Computed values

According to GGA-PBEsol, Ba$_2$CuSeO$_6$ (space group #225) (remark: without LO-TO splitting) has a top zone-centre optical mode of 516 cm^-1.

According to SevenNet-l3i5 (machine-learned potential), Pt$_2$Ge (space group #194) (in the Ni$_2$Ge lattice) (remark: without LO-TO splitting) has a top zone-centre optical mode of 319 cm^-1.

At the GGA-PBEsol level, InPdCu$_2$Sn$_8$ (space group #139) (remark: without LO-TO splitting) shows a top zone-centre optical mode of 156 cm^-1.

According to PBEsol+D3, CsRb$_2$SbF$_6$ (space group #146) (remark: without LO-TO splitting) has a top zone-centre optical mode of 450 cm^-1.

According to PET-OMat-S (machine-learned potential), SiGe (space group P3m1) (remark: without LO-TO splitting) has a top zone-centre optical mode of 398 cm^-1. In experiments on Si0.5Ge0.5 (diamond-type random alloy, Fd-3m), the highest zone-centre phonon is 490 cm⁻¹ (film, 300 K, Raman scattering).

At the GGA-PBEsol level, BaPdCuGa (space group #160) (ε$_{biax}$ = -3% in the (0001) plane) (remark: without LO-TO splitting) shows a top zone-centre optical mode of 239 cm^-1.

At the PET-OMat-S (machine-learned potential) level, InAl$_3$BAs$_5$ (space group #160) (remark: without LO-TO splitting) shows a top zone-centre optical mode of 607 cm^-1.

At the rev-vdW-DF2 level, rhombohedral BN (remark: without LO-TO splitting) shows a top zone-centre optical mode of 1344 cm^-1. Measurements on it find a highest zone-centre phonon of 1366 cm⁻¹ (rhombohedral, ABC stacking, powder, Raman spectroscopy).